When Sc3CHS2 (R3m) is calculated with r2SCAN+rVV10, the atomic volume is 14.0 Å^3/atom.
When yttrium(III) phosphide (YP) (F-43m, #216) is calculated with r2SCAN+rVV10, the atomic volume is 30.8 Å^3/atom. When YP (Fm-3m) is measured, the volume is 22.69 Å³/atom (diffraction).
We ran r2SCAN on Ca3AlSb3 (Pnma, #62) and found that its atomic volume is 29.7 Å^3/atom.
When SnMo2O7 (Pnma) is calculated with r2SCAN+rVV10, the atomic volume is 11.7 Å^3/atom.
We ran r2SCAN+rVV10 on ZnFeSe2 (P-1, #2) and found that its atomic volume is 22.0 Å^3/atom.
When SnC2 (P-3m1, #164) (no spin) is calculated with r2SCAN, the atomic volume is 20.8 Å^3/atom.
We ran r2SCAN on ZnInHfN3 (Pca2_1, #29) and found that its atomic volume is 14.8 Å^3/atom.
We ran HSE06+D3 on Bi2SiS5 (P2_1/c, #14) and found that its atomic volume is 25.1 Å^3/atom.